First-principles data

hexagonal HgMgNd (space group #189) by r2SCAN meta-GGA -> incompressibility 58 GPa
(210)-oriented cubic BiCY3 surface (space group #221) by r2SCAN meta-GGA -> surface energy 1.03 J m⁻²
Pr2ErSi2 (space group P4/mbm) by r2SCAN meta-GGA -> mass per unit volume 6.51 g/cm³, E_hull (compound itself excluded from the hull) -19 meV atom⁻¹, DOS at EF 0.75 per eV per atom
tetragonal NiTiY (space group #129), interstitial Zn atom by r2SCAN meta-GGA -> Zn binding energy (one added atom) -0.75 eV, intercalation voltage for one added Zn atom -0.37 V, lattice volume expansion due to a single zinc interstitial 12.0 Å3, net cell magnetic moment change ΔM for one added Zn atom 0.00 μB
tetragonal Al4BaO12Sb2 (space group #87) by HSE06 hybrid DFT -> net magnetization 0.00 Bohr magnetons per atom
(111)-oriented monoclinic Na2Nd2O6Pt surface (space group #5) by r2SCAN meta-GGA (remark: may be polar) -> surface energy 1.40 J m⁻²
monoclinic K6O7Si2 (space group #14) by r2SCAN meta-GGA -> calculated direct band gap 4.26 eV
orthorhombic BaNb2O6 (space group #51) by HSE06 hybrid DFT -> calculated direct band gap 3.95 eV, calculated band gap including spin-orbit coupling 3.31 eV, mass per unit volume 5.53 g/cm³, E_hull (compound itself excluded from the hull) 35 meV atom⁻¹; vs measured: BaNb2O6 (C2221): band gap 3.77 eV (powder, diffuse reflectance), band gap 3.84 eV (powder, diffuse reflectance); BaNb2O6 (orthorhombic): density 5.44 g/cm³ (298 K)
Al4SiC4 (space group P63mc) by evGW0 -> calculated E_gap 2.28 eV; vs measured: band gap 2.5 eV (hexagonal wurtzite-type Al4SiC4, phase modulated spectroscopic ellipsometry)
(116)-oriented tetragonal Cu3La4O4S4 surface (space group #121) by r2SCAN meta-GGA -> surface energy 0.78 J m⁻²
NbPt2Cu (space group Pmmn), (001) surface by the study of adsorption in HSE06+D4 (starting from r²SCAN's structures) -> ΔE_ads(CO) at the HSE06-D4 level -1.67 eV
(11-22)-oriented CaCu5-type Ni5Th surface by r2SCAN meta-GGA -> surface energy 2.26 J m⁻²